La4O4Se3 (Amm2) | HSE06 | theoretical E_g (direct): 2.29 eV; vs measured: band gap = 1.89 eV (diffuse reflectance)
copper cadmium aluminum telluride CuCdAlTe3 (Cm, monoclinic) | HSE06 | theoretical E_g (direct): 1.46 eV | theoretical E_g (with SOC): 1.31 eV
Rb3SiS3 (C2/m, monoclinic) | HSE06 | theoretical E_g (direct): 3.81 eV | theoretical E_g (with SOC): 3.57 eV | density ρ: 2.91 g/cc | E_hull (compound itself excluded from the hull): -5 meV/atom
La2Ti2O7 (Cmc21) | HSE06 | theoretical E_g (direct): 4.55 eV; vs measured: La2Ti2O7 (monoclinic perovskite, P21): band gap = 3.8 eV
Sb2AsS2 (C2/m, monoclinic) | r2SCAN+rVV10 | theoretical E_g (direct): 0.57 eV
CoNbO4 (C2/m) | HSE06 | theoretical E_g (direct): 3.37 eV
iron chromium tungsten oxide FeCrWO6 (P42nm, tetragonal) | r2SCAN+U | theoretical E_g (direct): 1.59 eV | theoretical E_g (with SOC): 1.47 eV
Sc2TiO5 (Cmcm) | r2SCANh | theoretical E_g (direct): 4.70 eV | density ρ: 3.64 g/cc | E_hull (compound itself excluded from the hull): 7 meV/atom
Al2ZnSe2S2 (C2, monoclinic) | HSE06 | theoretical E_g (direct): 3.61 eV
ZnK2GeTe4 (I-42m, tetragonal) | HSE06 | theoretical E_g (direct): 1.36 eV
erbium silver telluride ErAgTe2 (P-421m, tetragonal) | HSE06 (remark: 4f levels left out) | theoretical E_g (direct): 1.45 eV
strontium antimonide SrSb (P-62m, hexagonal) | HSE06 | theoretical E_g (direct): 1.34 eV
BaSr2OsO8 (P2/m, monoclinic) | HSE06 | theoretical E_g (direct): 1.22 eV
orthorhombic ZrCaO3 | HSE06 | theoretical E_g (direct): 5.66 eV | theoretical E_g (with SOC): 5.65 eV
thallium telluride Tl2Te3 (C2/c, monoclinic) | HSE06 | theoretical E_g (direct): 1.18 eV; vs measured: band gap = 0.7 eV
Y2O2(O2) (P-3m1) | HSE06 | theoretical E_g (direct): 5.16 eV | theoretical E_g (with SOC): 4.80 eV | density ρ: 4.95 g/cc | E_hull (compound itself excluded from the hull): 135 meV/atom